- BaNi4Se6 in C2/m, No. 12: r2SCAN volume 22.4 Å³ per atom
- In3SiH3Te3 in Cm, No. 8: r2SCAN volume 29.5 Å³ per atom
- MnBeSi in P4/nmm, No. 129: r2SCAN+rVV10 volume 11.1 Å³ per atom
- NiPdSi in P4/nmm, no spin: r2SCAN volume 12.6 Å³ per atom
- ThZr2H7 in I4_1md, No. 109: r2SCAN volume 9.7 Å³ per atom
- Sc2CoSb4 in P-4m2, No. 115: PBE volume 22.9 Å³ per atom
- SrRhCuP2 in P4/nmm, No. 129: r2SCAN volume 18.1 Å³ per atom
- antifluorite K2PtCl6 in Fm-3m: HSEsol volume 25.6 Å³ per atom; vs measured: volume = 25.08 Å³/atom (22 K, diffraction)
- NaV2O4 in C2/c, No. 15: r2SCAN+U volume 11.8 Å³ per atom; vs measured: volume = 11.58 Å³/atom (293 K, diffraction)
- SrZrO3 in R-3, No. 148: r2SCAN volume 15.0 Å³ per atom; vs measured: SrZrO3 (Pnma): volume = 13.79 Å³/atom (diffraction)
- ZnAl2Se4 in Pm: r2SCAN volume 24.3 Å³ per atom; vs measured: ZnAl2Se4 (I-4): volume = 23.58 Å³/atom (diffraction)
- Eu2RhPd in Pmma, No. 51: r2SCAN volume 24.3 Å³ per atom
- BaPb2I6 in R-3, No. 148: vdW-DF-cx volume 44.6 Å³ per atom
- AgZn3BS5 in P1, No. 1: r2SCANh volume 18.3 Å³ per atom
- Li2SrCrN3 in Pbca, No. 61: r2SCAN volume 12.4 Å³ per atom; vs measured: volume = 12.65 Å³/atom (diffraction)
- Na3VF6 in P2_1/c, No. 14: r2SCAN+U volume 12.3 Å³ per atom; vs measured: volume = 12.56 Å³/atom (diffraction)
- Dy2PtAu3In2 in Pn-3m, No. 224: PBE volume 21.0 Å³ per atom
- LiCoMn2O6 in R3: r2SCAN+U volume 8.9 Å³ per atom
- Rb2AgAuI6 in I4/mmm, No. 139: r2SCAN+rVV10 volume 39.6 Å³ per atom
- ErP in Fm-3m, No. 225: r2SCAN volume 22.0 Å³ per atom
- Tl2Hg3Te4 in C2/c: r2SCAN+rVV10 volume 32.2 Å³ per atom; vs measured: volume = 31.42 Å³/atom (293 K, diffraction)
- SrCaSb in Pnma, No. 62: r2SCAN+rVV10 volume 33.6 Å³ per atom
- Ba5Sb3Cl in P6_3/mcm, No. 193: PBE volume 39.0 Å³ per atom
- RbAuSe in Cmme, No. 67: r2SCAN+rVV10 volume 30.4 Å³ per atom; vs measured: RbAuSe (Cmcm): volume = 31.76 Å³/atom (diffraction)
- CsZr2XeS4 in P2/m, No. 10: r2SCAN volume 26.9 Å³ per atom
- Rb3CrMn2As3 in Cmme: r2SCAN+rVV10 volume 26.1 Å³ per atom
- ZrOsSi in P-62m, No. 189, no spin: r2SCAN volume 15.9 Å³ per atom
- K4Os2TaNbO12 in I4_1/amd, No. 141: HSE06+D3 volume 11.9 Å³ per atom
- CsAuGa in Cmce, No. 64: r2SCAN volume 39.2 Å³ per atom
- Pb3ZrF10 in Pnma: PBE0 volume 14.8 Å³ per atom; vs measured: Pb3ZrF10 (Cmcm): volume = 14.49 Å³/atom (diffraction)
- MgFe3As2 in P4mm, No. 99: r2SCAN volume 15.1 Å³ per atom
- Cd2Mn3O8 in C2/m, No. 12: r2SCAN+U volume 11.3 Å³ per atom; vs measured: volume = 11.22 Å³/atom (diffraction)